tetragonal LuMo₅ in P4/mmm, +0.5% [100] uniaxial strain by PET-OMAD-S (machine-learned potential) => atomic volume 16.6 Å³/atom
InGa5B2Sb8 in R3m, -1% uniaxial strain along [11-20] by DFT-LDA => calculated VBM–CBM gap 0.00 eV
tetragonal ordered SrMg₀.₅Zn₀.₅ in P4/mmm, +2.25% shear deformation between [100] and [001] by HSE06 hybrid DFT => calculated VBM–CBM gap 0.00 eV
Cd2SeO in Cm by r2SCAN meta-GGA => B0 60 GPa
monoclinic Sc₂Cu₂S₂TeSe in Cm by MACE-MPA-0 (machine-learned potential) => formation energy -1.12 eV atom⁻¹
δ-AuSn in P63/mmc by HSE12s => calculated VBM–CBM gap 0.00 eV; vs experimental value: band gap = 0 eV (B8_1, a metal, no gap)
tetragonal K₂HgSnSe₄ in I4̄2m, biaxial ε∥ = -1.5%, (001) plane by PET-MAD-S 1.6 (machine-learned potential) => energy relative to the unstrained structure 1.876 meV/atom, mean biaxial stress (tension positive) -0.729 GPa
tetragonal YCuNiP₂ in I4̄m2 by rSCAN => N(E) within ~0.2 eV of EF 0.467 states/eV per atom
rhombohedral In₄AlAs₄Sb in R3m by DFT (PBEsol) => atomic volume 28.4 Å³/atom
tetragonal Ba₆InGaO₁₀ in I4̄2m, biaxial ε∥ = +1.5%, (001) plane by r2SCAN meta-GGA => lattice strain Δd/d0 of the (001) planes -1.293 %
trigonal MgCd₂S₂Te in P3m1, +4.5% biaxial (0001) strain at constant perpendicular cell length by DFT (PBEsol) => calculated smallest valence-to-conduction band gap at the same k-point 0.249 eV
zirconium sulfocarbide MAX phase in P6₃/mmc, biaxial ε∥ = +3%, (101̄0) plane by HSE06 hybrid DFT => calculated VBM–CBM gap 0.00 eV; vs experimental value: unstrained Zr2CS (211 MAX phase, hexagonal, P63/mmc): band gap = 0 eV (metallic, no gap)
trigonal ordered Ga₀.₈₇₅Al₀.₁₂₅S in P3m1, +0.5% [112̄0] uniaxial strain by HSE06+D3(BJ) => calculated VBM–CBM gap 1.96 eV
monoclinic CsKWO₂F₄ in Cm, biaxial ε∥ = -1.5%, (001) plane by PET-OMat-S (machine-learned potential) (remark: doubtful: it relaxed to a cell whose proportions differ from the given one's by over 8%) => energy relative to the unstrained structure 1.090 meV/atom, mean biaxial stress (tension positive) -0.527 GPa
trigonal BaAl₂ZrO₆ in P3̄m1 by DFT-LDA => calculated smallest valence-to-conduction band gap at the same k-point 2.381 eV
tetragonal CaLu₂Ru in P4/mmm by LAK => formation energy -0.32 eV atom⁻¹
rhombohedral silver aluminum diselenide (AgAlSe₂) in R3̄m by HSE03 => calculated VBM–CBM gap 1.63 eV; vs experimental value: AgAlSe2 (chalcopyrite, I-42d): band gap = 2.55 eV
RbVN2 in I-42d by HLE16 (remark: doubtful) => mean clamped-ion dielectric constant 15.06, isotropically averaged refractive index n(λ → ∞) 3.881
rhombohedral RbClF₂ in R3̄m by vdW-DF2 => atomic volume 27.1 Å³/atom
tetragonal CsNaCdSnS₄ in I4̄ by DFT-LDA => formation energy -0.91 eV atom⁻¹
orthorhombic lead monoxide (PbO) in Imm2, biaxial ε∥ = +0.8%, (001) plane by HSE06 hybrid DFT => calculated smallest valence-to-conduction band gap at the same k-point 2.450 eV; vs experimental value: unstrained PbO (P4/nmm): smallest direct gap = 2.84 eV (300 K, optical absorption)
orthorhombic AgInSTe in I2₁2₁2₁ by HISS => calculated smallest valence-to-conduction band gap at the same k-point 1.515 eV
hexagonal Ti₄Al₃ in P6/mmm by DFT-LDA => lowest optical phonon frequency at Γ (imaginary shown as negative) 162.4 cm^-1
cubic K₂NbSbO₆ in Fm3̄m by r2SCAN meta-GGA => CBM effective mass 0.34 m0